Formula & Symmetry & Case & Method & Remark & Result & expt. \\
\hline
Ba2Nd2Hg2H & I-4 & - & r²SCAN+rVV10 & - & formation energy from the elements -0.48 eV/atom & - \\
Nd8O9Se3 & P21/m & (401) surface & r2SCAN & - & γ$_{surf}$ 0.70 J/m2 & - \\
Nd$_2$MgSiO$_6$ & P2$_1$/c & - & r2SCAN & 4f moments left out & net spin moment 0.00 Bohr magnetons per atom & - \\
SmPd2Pb & Pmma & - & PBEsol & - & volume per atom 21.5 Å³/atom & - \\
CoNiSi4 & P4/mmm & (101) surface & r2SCAN & on (101), O next to Si, H to Ni & kinetic barrier to dissociation of surface-bound H$_2$O with the r2SCAN meta-GGA 0.45 eV; r2SCAN E$_{act}$ for surface dissociation of H$_2$O (gas-phase initial state) 0.23 eV; transition-state (TS) energy for H$_2$O splitting at the r2SCAN level 0.23 eV & - \\
Mg$_4$SnAs$_4$ & Pnma & neutral vacant tin site (Va$_{Sn}$), in the tin-rich limit & r²SCAN+rVV10 & - & defect formation energy 2.59 eV & - \\
SrSnAs2 & R-3m & - & r²SCAN+rVV10 & - & incompressibility 60 GPa & - \\
Y$_3$IrPd$_3$ & R$\bar{3}$ & - & r2SCAN & - & calculated E$_g$ 0.00 eV & - \\
Mg$_4$Rh$_6$PtAs$_6$ & Im$\bar{3}$m & - & r2SCAN & - & net spin moment 0.00 Bohr magnetons per atom & - \\
GeNCl & R3m & - & r²SCAN+rVV10 & - & sliding energy barrier 1.00 meV Å⁻² & - \\
Mg10Cu9Si2 & Fmm2 & - & r2SCAN & - & formation energy from the elements -0.16 eV/atom & - \\
MgTaN$_2$ & I4$_1$/amd & - & RPA on RPBE's orbitals, for r²SCAN+rVV10's lowest face & - & γ$_{RPA}$ 1.43 J/m2 & - \\
AgPtO$_3$ & C2/m & - & r2SCAN & the magnetic order is undecided & net spin moment 0.00 Bohr magnetons per atom & - \\
ZrNi4Sb2 & P42/mnm & - & LDA & - & formation energy from the elements -0.37 eV/atom & - \\
Yb$_2$Hf$_3$O$_8$(201) slab & P$\bar{1}$ & - & r2SCAN & may be polar & γ$_{surf}$ 1.21 J/m2 & - \\
TlLa$_8$Ga$_{15}$O$_{36}$ & Pm & - & r²SCANh & - & calculated E$_g$ (direct) 3.83 eV; calculated energy gap including spin-orbit interaction 3.84 eV; crystal density 6.06 g/cm^3; E$_{hull}$ (compound itself excluded from the hull) 97 meV/atom & - \\
InSe & Pnnm & (121) surface & r2SCAN & - & γ$_{surf}$ 0.45 J/m2 & - \\
ordered Ga$_{0.5}$Al$_{15.5}$Sb$_{19}$(01$\bar{1}$2) slab & R3 & - & r²SCAN+rVV10 & - & γ$_{surf}$ 0.81 J/m2 & - \\
HgIn$_2$SnP$_4$ & I$\bar{4}$ & - & PBEsol, with faces that a learned potential relaxed and DFT didn't & - & E$_{form}$ of a 5 nm particle from MLFF-relaxed slabs not re-relaxed in DFT 0.073 eV/atom & - \\
AlGe$_2$AsO$_8$ & Cmmm & - & r²SCAN+rVV10 & - & formation energy from the elements -2.07 eV/atom & - \\
Ba$_3$Sr$_6$Mg$_6$Cu$_6$As$_4$P$_8$(10$\bar{2}$) slab & C2/m & - & r2SCAN & - & γ$_{surf}$ 0.78 J/m2 & - \\
BaLaBiZnO$_6$ & Pc & - & r2SCAN & - & incompressibility 128 GPa & - \\
Al$_4$(P$_2$S$_6$)$_3$ & C2 & - & G₀W₀@r²SCAN & - & quasi-particle gap from single-shot GW 3.82 eV & - \\
Li$_4$Sr$_3$Si$_2$N$_6$ & C2/m & - & an estimate of Ce³⁺'s light (r²SCAN+U ΔSCF and a learned potential's force constants, scaled to measurement) & - & predicted energy of the 5d–4f luminescence of Ce³⁺ 2.06 eV & - \\
Mg2Zn2Te3Se & P-4m2 & - & r2SCAN & - & volume per atom 29.2 Å³/atom & - \\
ikunolite (Bi4S3) & R-3m & - & r²SCAN+rVV10 & - & crystal density 7.76 g/cm^3; E$_{hull}$ (compound itself excluded from the hull) 42 meV/atom; cohesive energy (E$_{coh}$) 3.06 eV/atom; electronic density of states at the Fermi level N(E$_F$) 0.12 per eV per atom & density 7.97 g/cm³ (ikunolite, natural mineral, about 8% of S replaced by Se, X-ray cell) \\
Li2PO2N & Cmc21 & - & r2SCAN & - & volume per atom 9.5 Å³/atom & - \\
Nb5V7O30 & Pm & - & DD-r²SCANH with spin-orbit coupling & - & calculated E$_g$ 3.43 eV & - \\
LiTa3Os4 & I4/mmm & - & r2SCAN & - & formation energy from the elements -0.40 eV/atom & - \\
Y$_4$Rh$_3$O$_4$(OH)$_2$Se$_2$S$_2$ & P$\bar{3}$m1 & - & r²SCAN+D4 & - & net spin moment 0.00 Bohr magnetons per atom & - \\
ScNi2Pt9CuZn3 & Pmmm & (101) surface & r2SCAN & - & r2SCAN molecular adsorption energy of H$_2$O -1.04 eV & - \\
ordered Ta$_{0.5}$Nb$_{0.5}$(210) slab & P4/nmm & - & r2SCAN & - & γ$_{surf}$ 2.56 J/m2 & - \\